Formula	Symmetry	Theory	Atomic volume [Å³ per atom]	lab value
AuAgZr$_{4}$N$_{2}$	Amm2, No. 38	r2SCAN	16.1	-
SnInS$_{3}$	P-31m, No. 162	r2SCAN+rVV10	24.6	-
Mg$_{23}$Ba$_{6}$	Fm-3m, No. 225	r2SCAN	30.4	-
CsCl-type rhodium aluminide	-	r2SCAN	13.2	-
Au$_{3}$Pd$_{2}$Am	P6/mmm, No. 191	r2SCAN	19.7	-
Ba2Au3Sn6	P-62m	r2SCAN	28.0	-
NaCeMoO4	Imma	r2SCAN+U	14.9	-
Eu2SiO4	Pnma	r2SCAN	13.7	volume 14.10 Å³/atom (diffraction)
Os$_{2}$GdNdP$_{2}$O$_{2}$	P4mm, No. 99	r2SCAN	16.4	-
Zn$_{5}$Pt$_{2}$Ba	Immm, No. 71	r2SCAN	20.9	-
AgTi2Te4	P2/m	r2SCAN+rVV10	26.2	-
Ba$_{3}$Sb$_{2}$P$_{4}$O$_{16}$	C2/c, No. 15	r2SCAN	15.0	-
La$_{2}$Ge$_{3}$	Immm, No. 71	r2SCAN	25.2	-
C$_{16}$H$_{15}$N$_{3}$O	P-1, No. 2	r2SCAN+rVV10	9.3	-
Li7Nb8O24	P1	r2SCAN	10.9	-
Sn$_{2}$Au$_{8}$Pd	Immm, No. 71	r2SCAN	19.1	-